Crystal  Symmetry  observed  Theory  Calculated energy band gap [eV]
MnLaBaO₄  I4mm  -  DFT-r2SCAN  0.7
SnIn₃AgP₄  R3m  -  DFT-HSE06  0.9
ordered AuTe₀.₅S₀.₅  Pmn2₁  -  DD-r²SCANH with spin-orbit coupling  1.0
Na₂TeI₆  R3̄  -  rev-vdW-DF2  1.9
BiLi₂K  Fm3̄m  -  DFT-HSE06  1.2
Cs2GaAlH6  C2/m  -  DFT-HSE06  1.5
Ag₁₁MnO₂  C2/m  -  DFT-r2SCAN  0.0
delafossite TaCuN₂  R3̄m  band gap 1.5 eV (delafossite, powder, diffuse reflectance)  r²SCANh  1.4
CdCN₂  R3̄m  -  an optimally tuned hybrid with spin-orbit coupling  4.4
RbBeP  C2/m  -  r²SCAN+rVV10  2.3
TaTlOCl₄  C2  -  DFT-HSE06  3.0
Cu2WO4  P2/c  Cu2WO4 (P1): band gap 1.97 eV (powder, diffuse reflectance)  DFT-HSE06  2.5